Computed values

Calculations on the (111) surface of ThTl3 (space group Pm-3m) (5.5 Å film) with r2SCAN yield a surface energy γ of 0.8 J/m^2.

With PBEsol, we obtain for a (111)-oriented slab of Al$_3$Ce (~10 Å thick, outermost Ce replaced by La) a ⟨d$_{NN}$⟩ of 2.869 Å, a distance between the outermost atomic planes of 7.911 Å and a nearest-neighbor distance between a substituted site and the rest of the film of 3.071 Å.

With PBEsol, we obtain for the (100) surface of LaPd2Ge2 (space group I4/mmm) (6.5 Å film) a ⟨d$_{NN}$⟩ of 2.598 Å, a separation of the film's two opposite outermost atomic planes of 4.596 Å and a minimum interatomic distance of 2.423 Å.

With PBE, we obtain for Mg4Te3Se (space group P-43m) an atomic volume of 32 A^3/atom.

With PBEsol, we obtain for neutral interstitial N in orthorhombic B$_4$Co$_2$FeNi (space group Amm2) (cell size N$_{atoms}$ = 24) a mean density of states in a window of roughly ±0.4 eV centred on E$_F$ of 0.481 states/eV per atom, a DOS spin polarization near E$_F$ of -5.02 %, a total spin moment m$_s$ of the cell of 1.305 μ_B and a maximum spin magnetic moment on a single atom of 0.929 μ_B.

With optB88-vdW, we obtain for the (10$\bar{1}$0) trigonal CN$_2$Zr$_3$ surface (space group P$\bar{3}$m1) (11.3 Å thick film) (remark: doubtful: it includes the strain energy of another functional's geometry) a surface energy γ of 3.0 J/m^2.

With PBE+D3, we obtain for the (11$\bar{2}$0) trigonal AsIn$_3$PSb surface (space group P3m1) (4.4 Å thick film) an electron affinity (EA) of 3.5 eV.

Calculations on tetragonal CoMn$_2$Ni (space group P4/mmm) with BLYP yield a magnetization M of 2.1 μB/atom.

Calculations on the (10-10) surface of HfN (space group P63/mmc) (8.1 Å film) with PBEsol yield a ⟨d$_{NN}$⟩ of 2.195 Å, a separation of the film's two opposite outermost atomic planes of 6.773 Å and a minimum interatomic distance of 2.161 Å.

With LDA, we obtain for monoclinic Hf$_2$S$_6$Zr (space group C2/m) (remark: doubtful) an electron band mass of 0.49 m0.

With LDA, we obtain for a two-dimensional crystal of ordered Sb$_2$Se$_{2.5}$S$_{0.5}$ (remark: doubtful: the cell and its end members may not have kept one structure) a mixing enthalpy ΔH$_{mix}$ with respect to Sb$_2$S$_3$ and Sb$_2$Se$_3$ in the same 2D structure of -3.935 meV per atom.

Calculations on monoclinic AlGa$_5$P$_6$ (space group Pm) with PBE yield a mean interatomic distance between gallium and its 4 nearest neighbouring atoms of 2.384 Å.

Calculations on the (110) zinc-blende Si$_{0.5}$Ge$_{0.5}$ surface (H-terminated 9.8 Å slab) with PBEsol yield an E$_{surf}$ with the bulk solid and H$_2$ molecules as reference states of 0.266 J/m^2.

Calculations on cubic InSr$_3$ (space group Fm$\bar{3}$m) with r²SCAN+rVV10 (remark: doubtful: it includes the strain energy of another functional's geometry) yield a ΔE$_f$ of -0.2 eV atom⁻¹.

Calculations on the (11$\bar{2}$0) rhombohedral BiNaS$_2$ surface (space group R$\bar{3}$m) (12.2 Å thick film) with r2SCAN yield an electron affinity (EA) of 2.9 eV.

With PBE, we obtain for the (110) surface of Ru3Ni (space group Cmc21) (13.5 Å film) a ⟨d$_{NN}$⟩ of 2.562 Å, a separation of the film's two opposite outermost atomic planes of 12.15 Å and a minimum interatomic distance of 2.466 Å.

Calculations on the (010) surface of marcasite-type FeP2 (space group Pnnm) (14.1 Å film) with r2SCAN (remark: doubtful) yield a surface energy γ of 1.8 J/m^2.

In experiments on bulk Se2Sn (P-3m1), the band gap is 1.23 eV (piezoreflectance and absorption). With HSE06@PBE, we obtain for a two-dimensional crystal of CdI2-type Se$_2$Sn (layer number N = 1) a calculated energy band gap of 1.4 eV.

With r2SCAN, we obtain for a (001)-oriented slab of AgCuSn (~13 Å thick, outermost Sn replaced by Sb) a calculated energy band gap of 0.0 eV.

With SevenNet-0 (machine-learned potential), we obtain for the (010) surface of MgV2O6 (space group C2/m) (5.2 Å film) a surface energy γ of 0.4 J/m^2.

With PBE+D3(BJ), we obtain for P replacing Ge in rhombohedral ordered Sn$_{0.5}$Ge$_{0.5}$ (space group R$\bar{3}$m) (doped with 7.14% phosphorus) a mean density of states in a window of roughly ±0.4 eV centred on E$_F$ of 0.120 states/eV per atom.

Calculations on the (11$\bar{2}$0) trigonal Cd$_2$S$_2$SeZn surface (space group P3m1) (6.2 Å thick film) with AM05 yield a calculated lowest direct band-gap energy E$_{dir}$ of 2.046 eV.

Calculations on monoclinic ordered Hf$_{0.5}$Ti$_{0.5}$VO$_4$ (space group Pm) with PBEsol0 yield a magnetization M of 0.2 μB/atom.

With LDA, we obtain for alpha-Li$_3$Sb a hole eff. mass (directional harmonic avg.) of 0.461 m0 and an ω$_{max}$(Γ) of the simulation cell of 436.3 cm^-1.

Calculations on a two-dimensional crystal of BiSbSeTe$_2$ with HSE06 yield an electron affinity (EA) of 4.4 eV.

As measured, B6Sr (Pm-3m) has a work function of 2.67 eV (thermionic emission). Calculations on the (110) cubic B$_6$Sr surface (space group Pm$\bar{3}$m) (8.9 Å thick film) with SCAN yield an E$_{vac}$ − E$_F$ of 4.9 eV.

In experiments on FeSe (P4/nmm), the work function is 5.05 eV (on the (001) face, by laser photoemission, on a cleaved crystal). Calculations on a sheet of FeSe (space group P4/nmm) (4 layers) with rev-vdW-DF2 (remark: doubtful) yield an E$_{vac}$ − E$_F$ of 4.6 eV.

With PBE, we obtain for orthorhombic O$_4$TaTi (space group Cmmm) a magnetization M of 0.1 μB/atom.

Calculations on the (100) cubic AgCdLi$_2$ surface (space group F$\bar{4}$3m) (11.4 Å thick film) with PBEsol yield a surface energy γ of 0.8 J/m^2.

Calculations on monoclinic HfS$_5$Se$_3$Sn$_3$ (space group Cm) with PBE+D3(BJ) yield a calculated energy band gap of 0.4 eV.

Calculations on the (110) antifluorite Rb$_2$Se surface (17.2 Å thick film) with r2SCAN yield an electron affinity (EA) of 1.5 eV.

With PBE, we obtain for the (110) tetragonal In$_2$N$_5$Sc$_2$Y surface (space group I4mm) (9.4 Å thick film) a VBM depth below vacuum of 3.8 eV.